Simulation summary

formula & space group & case & method & remark & result & lab value \\
\hline
tetragonal HfSiSe$_{4}$ & I4$_{1}$/amd & - & DFT-PBEsol & - & atomic volume 24.0 Å³ per atom & - \\
hexagonal La$_{2}$O$_{3}$ & - & P = 8 GPa & PET-OMAD-S (machine-learned potential) & doubtful: it relaxed to a cell whose proportions differ from the given one's by over 8% & softest optical mode frequency at q = 0 (negative if unstable) 133.1 1/cm & - \\
Cd2STe & P-4m2 & - & DFT-PBE & - & atomic volume 30.6 Å³ per atom & - \\
cubic lithium fluoride LiF & Fm$\bar{3}$m & - & DFT (LDA) & - & electron band mass 0.93 m0 & - \\
tetragonal B$_{2}$AsSb & P$\bar{4}$m2 & - & LAK & without LO-TO splitting & highest phonon wavenumber at q = 0 (without LO–TO splitting) 677 1/cm & - \\
trigonal intermetallic NiCuAl$_{3}$ & P3m1 & - & DFT-PBEsol & without LO-TO splitting & highest phonon wavenumber at q = 0 (without LO–TO splitting) 386 1/cm & - \\
tetragonal intermetallic ZrAl & P4/mmm & - & EAM (force field) & doubtful: the cell and its end members may not have kept one structure & enthalpy of mixing ΔH$_{mix}$ with respect to pure Fm$\bar{3}$m zirconium and Fm$\bar{3}$m aluminum 63.07 meV per atom & - \\
fluorite-type AuGa$_{2}$ & - & under biaxial strain of -1.5% in the (001) plane & DFT-PBEsol & - & density of states within about 0.2 eV of the Fermi energy 0.304 states/eV per atom; avg. Fermi velocity v$_{F}$ 11.10 10⁵ m/s; unscreened plasma energy averaged over polarisation directions 7.571 eV; unscreened plasma energy in the basal plane 7.429 eV; c-axis Drude plasma frequency 7.849 eV; product of resistivity and electron mean free path, averaged over directions 10.53 10⁻¹⁶ Ω m² & - \\
rock-salt SrSe & Fm$\bar{3}$m & - & DFT-PBE & - & theoretical E$_{g}$ 2.25 eV & band gap = 3.81 eV (NaCl structure, 2 K, indirect, X-Gamma) \\
wurtzite HgS & - & - & hybrid DFT (HSE06) & - & theoretical E$_{g}$^dir 0.498 eV & HgS (red HgS, P3121): band gap = 2.1 eV \\
rhombohedral In$_{3}$BN$_{4}$ & R$\bar{3}$m & - & DFT (r2SCAN) & - & hole eff. mass (directional harmonic avg.) 0.574 m0 & - \\
cubic intermetallic TaRu$_{3}$ & Pm$\bar{3}$m & - & DFT (LDA) & - & density of states within about 0.2 eV of the Fermi energy 1.076 states/eV per atom; avg. Fermi velocity v$_{F}$ 4.925 10⁵ m/s & - \\
cubic lead germanide PbGe & F$\bar{4}$3m & - & DFT-PBE & - & density of states within about 0.2 eV of the Fermi energy 0.185 states/eV per atom; avg. Fermi velocity v$_{F}$ 7.917 10⁵ m/s & - \\
LaCuSi & P63/mmc & - & DFT-PBE & - & atomic volume 21.6 Å³ per atom & volume = 21.41 Å³/atom (diffraction) \\
trigonal BAl$_{2}$PAs$_{2}$ & P3m1 & - & DFT-PBEsol & - & second-order elastic constant C$_{13}$ 47.42 GPa; second-order elastic constant C$_{33}$ 204.1 GPa; second-order elastic constant C$_{44}$ 44.11 GPa; Poisson's ratio (Hill) 0.257; Vickers hardness H$_{V}$ from an empirical formula 7.757 GPa; longitudinal wave velocity of the polycrystalline aggregate 6.626 km/s & - \\
tetragonal yttrium aluminum germanide YAlGe & I4$_{1}$md & - & DFT-PBEsol & - & G$_{Hill}$ 50.92 GPa; Young's modulus (Voigt–Reuss–Hill average) 127.6 GPa; second-order elastic constant C$_{11}$ 126.5 GPa; second-order elastic constant C$_{12}$ 59.09 GPa; second-order elastic constant C$_{13}$ 60.93 GPa; second-order elastic constant C$_{33}$ 167.5 GPa & - \\